SevenNet-l3i5 (machine-learned potential) gives Y2Ge2O7 (C2/m) a V/N of 14.6 A^3/atom. In the lab, Y2Ge2O7 (P43212) shows a volume of 13.01 Å³/atom (295 K, diffraction). GGA-PBEsol predicts that MgCd2O3 (P-3m1) has a V/N of 11.8 A^3/atom.